First-principles data

crystal, space group, system, functional, remark, result, experimental value
LiCu3O2 (lithium copper oxide), R-3m, "neutral O interstitial, supercell size: 24 atoms, reference: pure elements", LDA, doubtful: it includes the strain energy of another functional's geometry, formation energy -0.50 eV, -
hcp Tc, -, "(10-10) face, d_slab = 7.1 Å", rev-vdW-DF2, -, density of states N(E) averaged over approximately E_F ± 0.2 eV 1.069 states/eV per atom, -
cubic ZnS, -, "Cl on the S site, 1 out of 16", PBE+D3(BJ), doubtful: it includes the strain energy of another functional's geometry, substitution energy E_sub 1.86 eV, -
ScNaSTe, R3m, -, PBE, -, calculated band gap E_g 0.61 eV, -
MoSTe, -, "neutral vacant Te site in a sheet, calculated in a cell of 36 atoms", PBEsol, doubtful, ionization energy 4.50 eV, -
KHgSb (potassium mercury antimonide), P63/mmc, -, PBE, -, calculated ε(lowest unoccupied) − ε(highest occupied) 0.000 eV, -
CaAl2Si2-type Cd2BaAs2, P-3m1, "(10-11) face, d_slab = 3.5 Å", HSE06, -, calculated band gap E_g 1.55 eV, "bulk Cd2BaAs2 (P-3m1): band gap = 0.73 eV (powder, photoluminescence)"
Si2N2O, Cmc21, "(010) surface, 11.1 Å film", PBE, -, electron affinity 3.46 eV, -
zircon-type ZrSiO4, -, "(110) face, d_slab = 4.7 Å", HSE06@PBE, -, calculated band gap E_g 5.94 eV, bulk ZrSiO4 (I41/amd): band gap = 7.1 eV (estimate from synchrotron-excited luminescence spectra)
W3S3TeSe2, Cm, -, PET-OMAD-S+D3(BJ) (machine-learned potential), -, bulk modulus K 82 GPa, -
GaIn2As2Sb, Imm2, "(010) face, d_slab = 13.1 Å", PBE, -, ionization energy 4.58 eV, -
KMgAs (potassium magnesium arsenide), P63mc, "(11-20) face, d_slab = 4.5 Å", PBE, -, electron affinity 1.86 eV, -